Simulation summary

r²SCAN predicts that AmMoO6 [P21/c, No. 14] has a sizes of spin moments (with spin-orbit coupling, Am) of 2.37 μB and a net spin moment (with spin-orbit coupling) of 1.42 μB per formula unit.
r²SCAN predicts that PdCu2Zn [P4/mmm, No. 123] has an interband ε2 (3 eV) of 8.3 and an interband ε2 (5 eV) of 5.9.
r²SCAN gives Sc4Ni2RhZn [R-3m, No. 166] a field gradient Vzz (Zn) of 0.18 ×10²¹ V/m², a field gradient's asymmetry (Zn) of 0.00, a quadrupole coupling size (Zn) of 0.521 MHz and a highest NQR line (Zn) of 0.156 MHz.
HSE gives MgMo2O4 [Cm] a calculated least direct gap of 1.48 eV.
r2SCAN+rVV10 shifted to the HSE06 gap gives C14H19CrNO2S2 [P-1, No. 2] a refractive index at 589 nm (at 49° from a) of 1.85, a refractive index at 589 nm (at 38° from b) of 1.88 and a refractive index at 589 nm (at 25° from c) of 1.95.
r²SCAN gives Mg6Ni2Ag [Immm] a volume of 18 Å³/atom.
r2SCAN+U+rVV10 gives NaPbCu2Cl6 [P1, No. 1] a states at Fermi level with spin-orbit coupling of 0.13 per eV per atom.
r²SCAN gives CaMg2Au4Ga [R-3m, No. 166] an interband ε2 (3 eV) of 7.3 and an interband ε2 (5 eV) of 4.2.
r2SCAN+rVV10 gives C20H28MgNa2O26 [C2/m, No. 12] a hole mass (along a) of 1.6 m_e.
r2SCAN shifted to the HSE06 gap predicts that CaAu2O4 [I41/a] has an onset of direct absorption at 1 per μm of 3.71 eV, a calculated onset above band gap of 0.35 eV, an onset of direct absorption at 10 per μm of 4.23 eV, a direct absorption at 589 nm of 0.00 per μm and an efficiency of an ideal solar cell 0.5 μm thick by direct absorption of 0.7 %.
r²SCAN predicts that BaIn4Ga [Cmcm] has a formation energy of -0.3 eV/atom.
r²SCAN gives InGa5Sn [P4/mmm, No. 123] a states at the Fermi level of 0.40 per eV per atom.
r2SCAN+rVV10 gives Rb5PuO4 [P-1, No. 2] an electron mass within layers of 0.81 m_e, an electron density of states mass of 0.55 m_e, an effective density of conduction states at 300 K of 1e+19 per cm³, a distance to the next conduction band of its spin of 0.66 eV, a hole mass of 9.9 m_e and a hole mass within layers of 13 m_e.
r2SCAN+rVV10 predicts that CaAgBr4 [P21/c, No. 14] has a mean Bader basin volume (Ag) of 18.2 Å³, a mean Bader basin volume (Ca) of 13.6 Å³ and a mean Bader basin volume (Br) of 36.4 Å³.
r2SCAN+U gives TlCoF3 [Pm-3m] a mean electron effective mass of 44.00 m_e.
r²SCAN predicts that Cs3(B12H12)I [R-3m, No. 166] has a volume of 14 Å³/atom. Measurements on it find a volume of 14.07 Å³/atom (diffraction).
r²SCAN predicts that Sr2Pd4AuGa3 [P-4m2] has an interband ε2 (0.5 eV) of 80, an interband ε2 (0.75 eV) of 49, an interband ε2 (1 eV) of 39, an interband ε2 (1.25 eV) of 21, an interband ε2 (1.5 eV) of 17 and an interband ε2 (2 eV) of 9.8.
r2SCAN+rVV10 predicts that C10H10ClFN2OS [P-1, No. 2] has a formation energy of -0.2 eV/atom.
r2SCAN+rVV10 gives Tl2BaCaCl6 [P21/c, No. 14] a calculated least direct gap with spin-orbit coupling of 4.22 eV.
r²SCAN gives Ni4Fe4PdS8 [F-43m, No. 216] a bulk modulus of 82 GPa.
r²SCAN predicts that BaSrZn4 [Imm2] (remark: metallic, and in good metals electrons carry most of the heat) has an electronic thermal conductivity by Wiedemann Franz at 300 K of 9.8 W/(m K), a bulk over shear modulus of 3.29, a longitudinal sound speed of 3.02 km/s, a transverse sound speed of 1.40 km/s, a mean sound speed of 1.58 km/s, a Debye temperature of 162 K and a minimum lattice thermal conductivity of 0.38 W/(m K).
r2SCAN+U gives Al4Cr2O9 [P-3c1] an elastic constant (C11) of 462 GPa, an elastic constant (C12) of 163 GPa, an elastic constant (C13) of 140 GPa, an elastic constant (C33) of 439 GPa, an elastic constant (C44) of 154 GPa and an elastic constant (C14) of 8.9 GPa.
r²SCAN predicts that CeZnGe [P63/mmc, No. 194] has a field gradient Vzz (Zn) of 2.46 ×10²¹ V/m², a field gradient's asymmetry (Zn) of 0.00, a quadrupole coupling size (Zn) of 7.25 MHz, a highest NQR line (Zn) of 2.18 MHz, a field gradient Vzz (Ge) of -4.40 ×10²¹ V/m² and a field gradient's asymmetry (Ge) of 0.00.
HSE gives Ca(HF)(AsF6)2 [P21/c, No. 14] a calculated band gap of 8.1 eV.
r²SCAN predicts that LiCa2Al [Fm-3m, No. 225] has a nearest neighbours (Ca–Al) of 3.30 Å and a nearest neighbours (Li–Ca) of 3.30 Å.
r²SCAN predicts that Sr3Tl5 [Cmcm, No. 63] has an absorption of a small sphere in water (400 to 700 nm) of 26 μm²/μm³ and an absorption of a small sphere in water (700 to 1350 nm) of 4.1 μm²/μm³.
r²SCAN predicts that TiFe4Sn [F-43m, No. 216] has an interband ε2 (3 eV) of 17 and an interband ε2 (5 eV) of 7.4.
r²SCAN predicts that Co4Pt [I4/m, No. 87] has a mean Bader charge (Co) of 0.23 e and a mean Bader charge (Pt) of -0.93 e.
r2SCAN+rVV10 predicts that RbLi2InBr6 [R-3, No. 148] has a mean Bader basin volume (Rb) of 28.9 Å³, a mean Bader basin volume (Li) of 3.9 Å³, a mean Bader basin volume (In) of 15.0 Å³ and a mean Bader basin volume (Br) of 38.3 Å³.
r²SCAN predicts that La3NiGaS7 [P63, No. 173] has a quadrupole coupling size (Ni) of 4.64 MHz, a highest NQR line (Ni) of 2.32 MHz, a field gradient Vzz (Ga) of -0.70 ×10²¹ V/m², a field gradient's asymmetry (Ga) of 0.00, a quadrupole coupling size (Ga) of 2.90 MHz and a highest NQR line (Ga) of 1.45 MHz.
r²SCAN predicts that Na2SiTeO6 [R3] has an energy above hull of 24 meV/atom, a cohesive energy of 4.59 eV/atom, a density of 4.35 g/cm³ and a formation energy with spin-orbit coupling of -1.966 eV/atom.
r2SCAN+rVV10 shifted to the HSE06 gap predicts that Rb3Pm2SmS6 [C2/m, No. 12] has a refractive index at long wavelengths of 2.16, an electronic permittivity of 4.67, a refractive index at 589 nm of 2.27, a birefringence at long wavelengths of 0.102, a birefringence at 589 nm of 0.129 and a Abbe number of 14.